Calculated properties

CaGdCu2Ge2 (space group P-3m1)
functional: r²SCAN
largest atomic moment: 7.08 μB
magnetisation: 0.00 T
size of the spin polarisation at Fermi level: 0.0 %
lead of parallel spins over the best other order: -6 meV per magnetic atom

Lu$_2$MoO$_4$(SeO$_3$)$_2$ (space group P$\bar{1}$, triclinic)
functional: the Bethe-Salpeter equation (on r²SCAN's bands)
binding energy of the lowest singlet exciton by the Bethe-Salpeter equation: 0.971 eV
separation of the lowest singlet from the first that isn't dark: 7 meV
height of the lowest singlet exciton above the lowest triplet: 420.4 meV

BaPdSi$_3$ (space group I4mm, tetragonal)
functional: r²SCAN
shear modulus: 47 GPa
Young's modulus: 119 GPa

Cs$_2$NaIrF$_6$ (space group R$\bar{3}$m, rhombohedral)
functional: HSE06
theoretical band gap: 4.78 eV

RbCuH$_2$ (space group Fd$\bar{3}$m, cubic)
functional: HSE06
theoretical least direct gap: 3.75 eV

RbLuTa$_2$O$_7$ (space group R3, rhombohedral)
functional: r²SCAN
formation energy: -3.06 eV per atom

Rb$_2$FeO$_3$ (space group C2/c, monoclinic)
functional: r²SCAN+U
density: 4.49 g/cm³
energy above competing phases: 14 meV/atom

SiS2 (space group P41212)
functional: HSE06
theoretical band gap: 3.10 eV

beta-Hg(IO$_3$)$_2$
functional: r²SCAN+D4
volume: 15.7 Å³ per atom
expt.: volume = 15.72 Å³/atom (diffraction)

Ca$_2$FePt$_3$ (space group P6$_3$/mmc, hexagonal)
functional: r²SCAN
volume: 18.3 Å³ per atom

SbAs (space group Imm2, orthorhombic)
functional: r²SCAN+rVV10
volume: 25.6 Å³ per atom
expt.: SbAs (R-3m): volume = 25.35 Å³/atom (diffraction)

ScMo2Sn6 (space group C222)
functional: r²SCAN
formation energy: 0.03 eV per atom

KLiGeF$_6$ (space group P312, trigonal)
functional: r²SCAN
theoretical band gap: 7.39 eV

BaNdTi2O6 (space group P4/mmm)
functional: PBE
volume: 12.5 Å³ per atom

MoSI (space group P21/m)
functional: r²SCAN
magnetic moment: 0.00 μB per atom

CaAl2Se4 (space group P4/nbm)
functional: r²SCAN
volume: 25.3 Å³ per atom

LiBaAlAs$_2$ (space group I$\bar{4}$m2, tetragonal)
functional: HSE06
theoretical band gap: 1.13 eV

Ca4CdSb4 (space group Cmce)
functional: r²SCAN+rVV10
magnetic moment: 0.00 μB per atom

Cs$_4$Fe$_2$O$_3$Te$_2$ (space group P$\bar{3}$m1, trigonal)
functional: r²SCAN+rVV10
largest atomic moment: 3.42 μB
magnetisation: 0.00 T
lead of parallel spins over the best other order: -396 meV per magnetic atom

Ba$_2$HfTe$_4$ (space group C2/m, monoclinic)
functional: r²SCAN+rVV10
volume: 37.6 Å³ per atom

Hf2NCl2 (space group P-3m1)
functional: r²SCAN+rVV10
volume: 17.3 Å³ per atom

Ba$_4$Fe$_2$S$_4$I$_5$ (space group I4/m, tetragonal)
functional: r²SCAN+rVV10
shear modulus: 17 GPa
Young's modulus: 43 GPa

Na$_3$Cr(PO$_4$)$_2$ (space group C2/m, monoclinic)
functional: r²SCAN
volume: 11.1 Å³ per atom

Ti$_2$Co$_2$Pt (space group Cmcm, orthorhombic)
functional: PBEsol+DMFT at 600 K with a fixed double counting
magnetic ions' share of the states at the poorer edge of the gap by DMFT, taken as 0 if there is no gap or a wide band sets it: 0.0 %